AgBiO2 (C2/m) by GGA-PBEsol (remark: without LO-TO splitting) -> maximum zone-center phonon frequency (no LO-TO splitting) 579 1/cm
trigonal Ge₅Sn (P3m1) by r²SCAN -> calculated bandgap 0.00 eV
orthorhombic Cs₂TaOBr₃Cl₂ (Fmm2) by MACE-MPA-0 (machine-learned potential) -> highest Γ-point phonon frequency of the simulation cell 916.9 1/cm, ΔE_mix vs. I4mm Cs₂TaOCl₅ and I4mm Cs₂TaOBr₅ -0.092 meV/atom
rhombohedral PbGe₇ (R3) by GFN1-xTB (tight binding) -> atomic volume 23.9 Å3/atom
monoclinic Sn₅Se₇ (C2/m) by GGA-PBEsol -> length of lattice vector a 13.08 Å, b-axis lattice constant 4.013 Å, c-axis lattice parameter 12.28 Å, density 6.097 g/cm^3, mean NN distance 2.755 Å, conventional-cell β 104.3 degrees
LaAuOS (Cmme) by GGA-PBEsol -> orientationally averaged effective hole mass (harmonic average) 0.269 m_0, Voigt–Reuss–Hill shear modulus 34.08 GPa, polycrystalline Young's modulus (Hill) 90.28 GPa, Poisson's ratio νH in the Hill approximation 0.324, speed of sound (longitudinal, polycrystalline) 3.931 km/s
AlB2-type calcium disilicide (P6/mmm), pressure: 5 GPa by GGA-PBEsol -> atomic volume 18.4 Å3/atom [measured: CaSi2 (P-3m1) at ambient pressure: volume 22.25 Å³/atom (diffraction)]
cubic MgHf₃N₄ (Pm3̄m) by HSE12s -> atomic volume 11.2 Å3/atom
tetragonal ordered Ba₀.₅Ca₀.₅AgTeF (P4mm), pressure: 2 GPa by r²SCAN (remark: without LO-TO splitting) -> maximum zone-center phonon frequency (no LO-TO splitting) 271 1/cm
monoclinic Ag₂CdSiSSe₃ (Cm) by HSE12 -> atomic volume 24.9 Å3/atom
tetragonal Y₂N (I4₁/amd) by PET-OMat-S (machine-learned potential) (remark: without LO-TO splitting) -> maximum zone-center phonon frequency (no LO-TO splitting) 370 1/cm
BaPtH4 (Immm) by OFR2 -> calculated minimum direct band gap 2.350 eV
trigonal LiLuAg₂P₂ (P3̄m1) by MACE-MPA-0 (machine-learned potential) -> atomic volume 17.3 Å3/atom
tetragonal ordered ZnSn₀.₅Ge₀.₅Bi₂ (I4̄) by optB86b-vdW (remark: doubtful: it includes the strain energy of another functional's geometry) -> ΔEf 0.14 eV/atom
Ni7Al (I4/mmm), +1.5% biaxial strain in the (100) plane by PET-OMat-S (machine-learned potential) -> strain energy 3.284 meV/atom, mean in-plane stress (negative in compression) 3.058 GPa
TlAsF6 (R-3), +1.5% biaxial strain in the (11-20) plane by r²SCAN -> strain energy 0.817 meV/atom, mean in-plane stress (negative in compression) 0.548 GPa
monoclinic Ba₂V₃O₉ (P2₁), [001] axis strained uniaxially by +2.25% by PET-OMat-S (machine-learned potential) (remark: without LO-TO splitting) -> maximum zone-center phonon frequency (no LO-TO splitting) 885 1/cm
monoclinic LiO (lithium peroxide) (C2/m) by HSE06 -> calculated bandgap 4.93 eV [measured: LiO (P63/mmc): optical gap 3.0 eV (powder, 295 K, UV/Vis diffuse reflectance)]
rhombohedral ordered Sn₀.₁₂₅Si₀.₈₇₅ (R3), in the GeSi₇ lattice by r²SCAN -> electronic DOS in a window of about ±0.2 eV centered on the Fermi energy 0.062 states/eV per atom
CsBaCO3F (P-6m2) by r²SCAN -> static εr 8.1
trigonal Na₂ThBr₃Cl₃ (P31m) by rVV10 -> atomic volume 30.4 Å3/atom
tetragonal SrAg₂Se₂ (I4/mmm) by rSCAN -> calculated bandgap 0.82 eV
2H-gold, [112̄0] axis strained uniaxially by +0.5% by r2SCAN+D3(BJ) -> atomic volume 17.3 Å3/atom [measured: unstrained Au (P63/mmc): volume 17.77 Å³/atom (diffraction)]
cubic diamond (carbon), -3% biaxial strain parallel to (110) by LCBOP (force field) -> strain energy 44.18 meV/atom, mean in-plane stress (negative in compression) -45.36 GPa
orthorhombic Pt₃GeSi₂ (C222) by OFR2 (remark: doubtful) -> atomic volume 15.9 Å3/atom
monoclinic Y₄ZrNbZn₆ (C2/m) by optB86b-vdW (remark: doubtful: it includes the strain energy of another functional's geometry) -> ΔEf -0.23 eV/atom
orthorhombic AuSbS₂ (Pnma) by BEEF-vdW -> ΔEf -0.10 eV/atom
orthorhombic ordered Hf₀.₅Zr₀.₅BiS (Imm2) by optB86b-vdW -> electronic DOS in a window of about ±0.2 eV centered on the Fermi energy 0.269 states/eV per atom
tetragonal ordered Mg₁.₅Cd₁.₅Zn₂Sn (I4/mmm) by r²SCAN (remark: doubtful: the cell and its end members may not have kept one structure) -> ΔE_mix vs. P4/mmm Mg₃Zn₂Sn and P4/mmm Cd₃Zn₂Sn -9.383 meV/atom
rhombohedral PbSc₂HfO₆ (R3) by GGA-PBEsol -> Voigt–Reuss–Hill shear modulus 62.66 GPa, polycrystalline Young's modulus (Hill) 165.2 GPa, second-order elastic constant C11 270.6 GPa, second-order elastic constant C12 138.6 GPa, second-order elastic constant C13 94.20 GPa
tetragonal YIrPO (P4/nmm) by HSE06 (remark: doubtful: it includes the strain energy of another functional's geometry) -> ΔEf -2.13 eV/atom
monoclinic BaAgSi₂P₃ (P2₁/m), in the BaCuSi₂P₃ lattice by HSE06 -> calculated bandgap 1.42 eV